Calculated properties

Task: estimate the r2SCAN+rVV10 result for CdSiTe3 (C2221).
Answer: volume 33.8 Å³ per atom

Q: What does r2SCAN+rVV10 give for Rh2Bi (Pnma)?
A: The volume is 17.1 Å³ per atom.

Q: What does r2SCAN+rVV10 give for BiVO2F6 (Amm2)?
A: The volume is 12.8 Å³ per atom.

Q: What does r²SCAN give for Ba2La3Al2O9 (I4/mmm)?
A: The volume is 14.2 Å³ per atom.

Task: estimate the r²SCAN result for RbSc3Ti2N6 (P-3m1).
Answer: volume 11.9 Å³ per atom

Task: estimate the HSE06 result for BiO2 (Pnna).
Answer: volume 14.8 Å³ per atom
Experiment gives BiO2 (P21/m) a volume of 23.80 Å³/atom (298 K, diffraction).

Q: What does r2SCANh give for In7Ga8SbP16 (C2) (spin polarization neglected)?
A: The volume is 22.9 Å³ per atom.

Task: estimate the r²SCAN result for Pt3Al (Pm-3m).
Answer: volume 14.7 Å³ per atom

Q: What does r2SCANh give for B2O3 (P-6)?
A: The volume is 13.6 Å³ per atom.
In experiments on B2O3 (P3121), the volume is 9.05 Å³/atom (diffraction).

Task: estimate the r2SCAN+U result for pyrolusite (MnO2).
Answer: volume 9.2 Å³ per atom
Experiment gives MnO2 (P42/mnm) a volume of 9.30 Å³/atom (diffraction).

Task: estimate the r²SCAN result for Nb2GaSi3 (C2).
Answer: volume 15.0 Å³ per atom

Q: What does r²SCAN give for ordered Hf0.5Ti0.5O2 (C2/m)?
A: The volume is 12.8 Å³ per atom.

Task: estimate the r²SCAN result for Zr3In2N2 (P-3m1).
Answer: volume 17.1 Å³ per atom

Q: What does r2SCAN+rVV10 give for OsSiS (P21/c)?
A: The volume is 15.2 Å³ per atom.

Task: estimate the HSE06 result for BaZn3(NH2)3ClF4 (P1).
Answer: volume 13.0 Å³ per atom

Q: What does r2SCAN+U give for TiO2-II (Pbcn)?
A: The volume is 10.3 Å³ per atom.
Experimentally, TiO2 (P42/mnm) has a volume of 10.41 Å³/atom (diffraction).

Task: estimate the r²SCAN result for CsIr4Al2Ge2 (P4/mmm).
Answer: volume 19.6 Å³ per atom

Task: estimate the r²SCAN result for NiAs-type AlAs (P63/mmc).
Answer: volume 18.1 Å³ per atom
As measured, AlAs (F-43m) has a volume of 22.67 Å³/atom (diffraction).

Q: What does r²SCAN give for MgSi2O5 (Pnna)?
A: The volume is 14.4 Å³ per atom.

Q: What does r²SCAN give for Co5Ga4Ge (C2/m)?
A: The volume is 11.7 Å³ per atom.

Q: What does r²SCAN give for ordered ZrSn0.5Si1.5 (Cmcm)?
A: The volume is 18.6 Å³ per atom.

Q: What does r²SCAN give for SrYPd2 (Pmmn)?
A: The volume is 24.9 Å³ per atom.

Task: estimate the r²SCAN result for Ni4CuGa3 (Cmmm).
Answer: volume 11.7 Å³ per atom

Q: What does r²SCAN give for Sr29La2O32 (Cmmm)?
A: The volume is 17.5 Å³ per atom.

Q: What does r²SCAN give for SrTaN2 (P4/nmm)?
A: The volume is 15.8 Å³ per atom.

Task: estimate the r²SCAN result for PbIn2O4 (Fd-3m).
Answer: volume 15.2 Å³ per atom

Q: What does r²SCAN give for MnPd4In (P21/m)?
A: The volume is 15.7 Å³ per atom.

Task: estimate the r²SCAN result for Fe3CuAl4 (P4/mmm).
Answer: volume 12.4 Å³ per atom

Q: What does r²SCAN give for SrSiP2 (I-42d)?
A: The volume is 23.0 Å³ per atom.

Task: estimate the r2SCAN+rVV10 result for Mg2Cd2OF6 (Fd-3m).
Answer: volume 11.8 Å³ per atom

Q: What does r²SCAN give for La17PaZn18Si18 (P-62m)?
A: The volume is 22.4 Å³ per atom.

Q: What does r2SCAN+rVV10 give for CsSbO2 (C2/c)?
A: The volume is 23.1 Å³ per atom.